Crystal & Symmetry & Case & Method & Theoretical minimum vertical band gap [eV] & experiment \\
\hline
trigonal InGa₃Al₂N₆ & P3m1 & (0001) in-plane biaxial strain of +2.4% & HSE06@PBE & 2.005 & - \\
ScInAlN3 & C2/m & -3.6% biaxial strain in the (100) plane & DFT-LDA & 2.509 & - \\
O3-NaRhO₂ & - & (0001) in-plane biaxial strain of -1.5% & DFT-LDA & 1.302 & unstrained NaRhO2 (R-3m): band gap 1.8 eV (298 K, UV-vis diffuse reflectance) \\
tetragonal ordered CdSe₀.₅Te₀.₅ & P4̄m2 & - & GW (G0W0@PBE) & 1.109 & - \\